Compound & Symmetry & System & Functional & Remark & Result & experimental value \\
\hline
NaCaN$_4$ & I4$_1$/amd & - & PBEsol & - & ΔH$_f$ -0.34 eV per atom & - \\
(100) FeNi$_2$ surface & Cmmm & - & r2SCAN & - & work function φ 4.74 eV & - \\
β-NaN$_3$ & - & - & r2SCAN, Reuss's bound at 300 K & - & B$_R$ (300 K, r2SCAN) 21.8 GPa & NaN3 (C2/m): bulk modulus 17.56 GPa (equation of state) \\
BaSrO$_2$ & Fd$\bar{3}$m & gap: G0W0 & derived from HSE06, and from the Bethe-Salpeter equation (on r2SCAN's bands, from G0W0's gap), with any spin-orbit correction & - & first bright exciton energy with spin-orbit correction 3.96 eV & - \\
Ru$_3$Rh$_3$H$_4$ & R$\bar{3}$m & - & r2SCAN & the magnetic order is undecided & magnetic moment per atom 0.00 Bohr magnetons per atom & - \\
Sr$_4$RuO$_6$ & R$\bar{3}$c & - & r2SCAN & - & ΔH$_f$ -2.58 eV per atom & - \\
Y$_4$Bi$_3$Te$_3$ & P4mm & - & r2SCAN+rVV10 & - & magnetic moment per atom 0.00 Bohr magnetons per atom & - \\
(100) Ti$_6$Sn$_7$O$_{26}$ surface & C2/c & - & r2SCAN & - & surface energy γ 1.15 J/m2 & - \\
Ca$_3$Al$_2$Ge$_3$O$_{12}$ & Ia$\bar{3}$d & - & HSE06 & - & calculated band gap 5.68 eV & optical gap 6.0 eV (garnet, approximate, absorption edge near 210 nm, diffuse reflectance) \\
BaCo(SO4)2 & C2/m & - & r2SCAN+U, with HSE06's ε∞ & - & highest phonon frequency at Γ with the non-analytical term correction 1276 1/cm; birefringence in the static limit 1.17 & - \\
Sc$_3$Se$_4$ & Pm$\bar{3}$m & - & r2SCAN+rVV10 & - & volumetric mass density 4.80 g cm⁻³; energy relative to the most stable decomposition products 123 meV atom⁻¹; cohesion energy 5.21 eV per atom; electronic density of states at the Fermi level N(E$_F$) 0.24 per eV per atom & - \\
La$_2$GeI$_2$ & R$\bar{3}$m & - & HSE06 & - & calculated band gap 0.73 eV & - \\